Compound, Symmetry, System, Method, Remark, Result, experiment
tetragonal GaHgIr2, P42/mmc, -, MS-B86bl, -, average volume per atom 15.4 Å³ per atom, -
AlB2-type MnB2, P6/mmm, +2.25% shear strain between [1-100] and [0001], HSE06, doubtful: the result may have an error that comes from the set-up or the analysis, highest spin magnetic moment among all atomic sites 3.457 μB, "unstrained MnB2 (P6/mmm): ordered moment = 2.6 μB (for Mn, by neutron diffraction)"
HfTa2N, P4/nmm, -, RPA@r2SCAN, doubtful: it includes the strain energy of another functional's geometry, ΔHf -0.85 eV per atom, -
La3In2Ga, P-3m1, +0.8% biaxial strain in the (11-20) plane, HSE06, -, computed E_gap 0.00 eV, -
C34H20F4O2, P-1, at 1.5 GPa, HSE06+D3(BJ), -, lowest q = 0 optical phonon frequency ν_opt (minus sign if imaginary) 60.50 1/cm, -
Ba2Sr2LiZn, Amm2, -, BEEF-vdW, -, "near-Fermi-level density of states (DOS, window half-width ≈ 0.2 eV) 1.194 states/eV per atom", -
trigonal SnTaSe4, P-3m1, -, v2-sregTM, -, "near-Fermi-level density of states (DOS, window half-width ≈ 0.2 eV) 0.366 states/eV per atom", -
Ta5Nb, P-3m1, -, r2SCAN, -, average volume per atom 18.1 Å³ per atom, -